Calculated properties

AMSET without the carriers' screening of phonons (r2SCAN's bands fitted to HSE06's, with spin-orbit coupling) gives NaInSb4 (Pnma) (temperature: 600, bands: hse06, carriers: electrons, doping: 19) a rate at which polar phonons scatter electrons in the pure crystal at 600 K of 67.1 per ps and a Seebeck coefficient with 10¹⁹ electrons per cm³ at 600 K by AMSET of -296 μV/K. HSE06 hybrid DFT gives ordered Mg₀.₅Cd₀.₅SnP₂ (I4̄) (temperature: 300) a lattice thermal conductivity in its best direction at 300 K by the Boltzmann equation in HSE06 of 17.10 W/(m K), a mean lattice thermal conductivity with one isotope of each element at 300 K by the Boltzmann equation in HSE06 of 17.50 W/(m K), a share of the heat-carrying phonons' scattering that is by four-phonon collisions at 300 K by the Boltzmann equation in HSE06 of 12.7 %, a free path beyond which half of the heat is carried at 300 K by the Boltzmann equation in HSE06 of 361.2 nm, a lattice thermal conductivity along a at 300 K by the Boltzmann equation in HSE06 of 16.29 W/(m K) and a lattice thermal conductivity along b at 300 K by the Boltzmann equation in HSE06 of 16.29 W/(m K). HSE06 hybrid DFT predicts that Br₃O₃Ta₂ (P4/mmm) has an energy of formation of -2.02 eV per atom. DFT (PBEsol) predicts that Al₂Ga₂Li₅(011̄1) (P3̄m1) has a work function of 3.14 eV. r2SCAN+DMFT at 600 K with no U on the anions, paramagnetic, at long wavelengths predicts that La2NiO4 (P42/ncm) (double counting: following, bands: r2scan, kelvin: 600, wavelength: 633) has a long-wave refractive index by DMFT of 2.19. r2SCAN+rVV10 gives BaC₂Ni (P4₁) (temperature: 300) a lattice thermal conductivity in its best direction at 300 K by the Boltzmann equation in r2SCAN of 3.51 W/(m K), a mean lattice thermal conductivity with one isotope of each element at 300 K by the Boltzmann equation in r2SCAN of 2.68 W/(m K), a share of the heat-carrying phonons' scattering that is by four-phonon collisions at 300 K by the Boltzmann equation in r2SCAN of 11.5 %, a free path beyond which half of the heat is carried at 300 K by the Boltzmann equation in r2SCAN of 25.5 nm, a lattice thermal conductivity along a at 300 K by the Boltzmann equation in r2SCAN of 2.21 W/(m K) and a lattice thermal conductivity along b at 300 K by the Boltzmann equation in r2SCAN of 2.21 W/(m K). r2SCAN meta-GGA gives P₈PbZn (Cmcm) a volume of 26.7 Å³ per atom. HSE06 hybrid DFT gives Ge₃Ir₂Te₃ (R3̄) a calculated band gap of 0.89 eV. r2SCAN meta-GGA predicts that Cu₁₁Pd₂Zn₇ (I4/mmm) has a net moment of 0.00 μB per atom. Boltzmann equation in r2SCAN, with Si's mass set to 72.6 predicts that Cu2ZnSiSe4 (I-4) (temperature: 300, mass of: Si, mass: 72.6) has a share of the lattice thermal conductivity that is tunnelling between modes at 300 K by the Boltzmann equation in r2SCAN, with one element's mass changed of 2.49 %, a share of the heat-carrying phonons' scattering that is by four-phonon collisions at 300 K by the Boltzmann equation in r2SCAN, with one element's mass changed of 12.8 %, a free path beyond which half of the heat is carried at 300 K by the Boltzmann equation in r2SCAN, with one element's mass changed of 156.1 nm, a lattice thermal conductivity along a at 300 K by the Boltzmann equation in r2SCAN, with one element's mass changed of 5.33 W/(m K), a lattice thermal conductivity along b at 300 K by the Boltzmann equation in r2SCAN, with one element's mass changed of 5.33 W/(m K) and a lattice thermal conductivity along c at 300 K by the Boltzmann equation in r2SCAN, with one element's mass changed of 5.57 W/(m K). DD-r2SCANH gives F₆MgSi (R3̄) a calculated band gap of 14.98 eV. r2SCAN+rVV10 gives F₆NOP (R3m) a density of 2.76 g/cm³, an energy above competing phases of -24 meV/atom and a cohesive energy of 3.96 eV/atom. r2SCAN meta-GGA gives CSbV₂ (P6₃/mmc) a calculated band gap of 0.00 eV. r2SCAN meta-GGA predicts that InS (Pbca) (temperature: 300) has a lattice thermal conductivity in its best direction at 300 K by the Boltzmann equation in r2SCAN of 7.09 W/(m K), a mean lattice thermal conductivity with one isotope of each element at 300 K by the Boltzmann equation in r2SCAN of 5.55 W/(m K), a share of the heat-carrying phonons' scattering that is by four-phonon collisions at 300 K by the Boltzmann equation in r2SCAN of 7.0 %, a free path beyond which half of the heat is carried at 300 K by the Boltzmann equation in r2SCAN of 161.4 nm, a lattice thermal conductivity along a at 300 K by the Boltzmann equation in r2SCAN of 4.22 W/(m K) and a lattice thermal conductivity along b at 300 K by the Boltzmann equation in r2SCAN of 5.29 W/(m K). r2SCAN, from the elastic constants gives GaGeP (P3m1) a longitudinal sound speed of a polycrystal of 5.87 km/s, a shear sound speed of a polycrystal of 3.54 km/s and a Debye temperature from the elastic constants of 418 K. r2SCAN meta-GGA predicts that Li3AuZnAlAs3 (C2221) has a net moment of 0.00 μB per atom. r2SCAN meta-GGA gives polar orthorhombic O₂Zr a volume of 11.4 Å³ per atom. Measurements on it find a volume of 11.28 Å³/atom (diffraction). r2SCAN meta-GGA predicts that elpasolite-type F₆FeK₂Li(111) has a surface energy of 0.46 J/m². r2SCAN+rVV10 predicts that AgBiNa₂ (Cmcm) has a net moment of 0.00 μB per atom. r2SCAN meta-GGA gives Y6SbS6 (R-3) a density of 4.48 g/cm³, an energy above competing phases of 48 meV/atom, a cohesive energy of 5.63 eV/atom and a states at Fermi level of 0.34 per eV per atom. r2SCAN meta-GGA gives BrCaCsI₃Na (Pmc2₁) a density of 3.88 g/cm³, an energy above competing phases of 14 meV/atom and a cohesive energy of 3.11 eV/atom. HSE06+D3 gives Cu₂S (P3̄m1) an energy of formation of 0.00 eV per atom. Measurements on Cu2S (phase not stated) find a formation enthalpy of -79.5 kJ/mol, or -0.275 eV/atom. phonons alone in r2SCAN, at 300 K gives CGeNbTi₂ (Cmcm) (spin-orbit: if heavy) a phonon-limited resistivity at 300 K in r2SCAN, with any correction for spin-orbit coupling of 32.17 μΩ cm and a mean free path of electrons at 300 K in r2SCAN, with any correction for spin-orbit coupling of 6.4 nm. HSE06 hybrid DFT gives BaMnO₃ (Pnma) a calculated band gap of 4.13 eV.